First-principles data

| Formula | Space group | System | expt. | Method | Remark | Result |
|---|---|---|---|---|---|---|
| ordered Hg0.25Mg0.75Te | Amm2, #38 | +2% uniaxial strain along [001] | - | r²SCAN+D4 | - | total energy per atom referenced to zero strain 0.948 meV per atom; uniaxial stress σ (positive in tension) 0.465 GPa |
| Ba2OsO6 | P-3m1, #164 | - | - | r2SCAN | - | ρ 7.243 g/cm3; average nearest-neighbor distance 2.075 Å; a-axis lattice constant 5.689 Å; lattice parameter c 4.588 Å; mean Ba–neighbor distance (6 nearest neighbors) 2.857 Å |
| zircon-type GdAsO4 | - | - | - | PBE0 | - | lowest ω_opt(Γ) (< 0 if imaginary) 100.3 cm⁻¹ |
| CdAlInSeTe3 | P1, #1 | - | - | MS0 | - | ΔE_f -0.52 eV atom⁻¹ |
| Si3C | Imm2, #44 | -1.5% biaxial strain in the (001) plane | - | Tersoff (force field) | - | volume per atom 14.2 Å3/atom |
| Pb5Ge4Si3 | P3m1, #156 | on the lattice of Sn5Ge4Si3 | - | PBEsol | - | theoretical bandgap 0.00 eV |
| Mo2Sn3Sb | Fmm2, #42 | - | - | PET-OMat-S (machine-learned potential) | - | polycrystalline shear modulus in the Voigt-Reuss-Hill approximation 73.70 GPa; modulus of elasticity (Hill average) 182.5 GPa; Poisson's ratio (Hill) 0.238; polycrystalline longitudinal sound velocity 4.931 km s⁻¹; shear sound speed (polycrystalline) 2.892 km s⁻¹; Debye temperature Θ_D from the average sound velocity 345.8 K |
| MgAu2Sn | P4/mmm, #123 | - | - | HISS | - | lowest ω_opt(Γ) (< 0 if imaginary) 21.62 cm⁻¹ |
| w-BN | P63mc | - | BN (hexagonal (layered), P63/mmc): smallest direct gap = 6.42 eV (film, 300 K, photocurrent excitation spectroscopy) | QSGW | - | theoretical smallest valence-to-conduction band gap at the same k-point 10.94 eV |
| La2LuSnN | P4/mmm, #123 | - | - | PET-OMAD-S (machine-learned potential) | without LO-TO splitting | maximum zone-center phonon frequency (no LO-TO splitting) 317 cm⁻¹ |
| Cu4TaNb3O12 | C2, #5 | - | - | PBEsol | - | bulk modulus 44 GPa |
| ScAuIn | F-43m, #216 | - | - | PBEsol | - | bulk modulus 93 GPa |